{"formula": "TaPbSe2 (tantalum lead selenide)", "sg": "#187", "case": "(11-20) facet, 5.1 Å film", "xc": "GGA-PBE", "remark": "doubtful: it includes the strain energy of another functional's geometry", "surface formation energy [J/m²]": 0.83}
{"formula": "Sb2Se3", "case": "sheet", "xc": "PET-OMAD-S (machine-learned potential)", "formation enthalpy [eV per atom]": -0.21}
{"formula": "CsRb3H4", "sg": "Pm-3m", "xc": "PBE0", "calculated band-gap energy [eV]": 3.66}
{"formula": "cadmium chloride (CdCl2)", "sg": "#166", "experiment": "volume 24.94 Å³/atom (diffraction)", "xc": "LDA", "volume [Å³ per atom]": 23.1}
{"formula": "HfSnO4 (hafnium tin oxide)", "sg": "#11", "case": "(100) facet, 11.3 Å film", "xc": "r²SCAN", "surface formation energy [J/m²]": 1.53}
{"formula": "(11-20) wurtzite gallium arsenide surface", "case": "4.0 Å film", "experiment": "bulk GaAs (phase not stated): band gap 1.4 eV (cesiated surface)", "xc": "HSE06@PBE", "calculated band-gap energy [eV]": 2.41}
{"formula": "cubic perovskite strontium titanate", "case": "neutral Sr monovacancy (VSr), 40-atom cell", "xc": "GGA-PBE", "average outward displacement of the defect's nearest neighbors [Å]": 0.076, "largest atomic shift in the host crystal [Å]": 0.076}
{"formula": "(110) CsCl-type iron monoaluminide surface", "case": "4.1 Å film", "xc": "GGA-PBE", "density of states within about 0.2 eV of the Fermi energy [states/eV per atom]": 0.984, "spin polarization near the Fermi level [%]": -47.20, "maximum site-projected spin moment [Bohr magnetons]": 2.253}
{"formula": "(010) intermetallic PdAuSn8 surface", "sg": "#21", "case": "11.5 Å film", "xc": "optB88-vdW", "work function Φ [eV]": 4.24}
{"formula": "(0001) β-silicon nitride surface", "sg": "#176", "case": "7.3 Å film", "experiment": "Si3N4 (amorphous): electron affinity 2.1 eV", "xc": "MS2", "electron affinity χ [eV]": 3.70}
{"formula": "Al2GeSiO7", "sg": "Cm", "case": "(010) surface, 7.9 Å film", "xc": "PBE+D3(BJ)", "ionisation energy [eV]": 7.38}
{"formula": "TaWS2Se2", "sg": "#187", "xc": "vdW-DF-cx", "remark": "doubtful: it includes the strain energy of another functional's geometry", "formation enthalpy [eV per atom]": -0.91}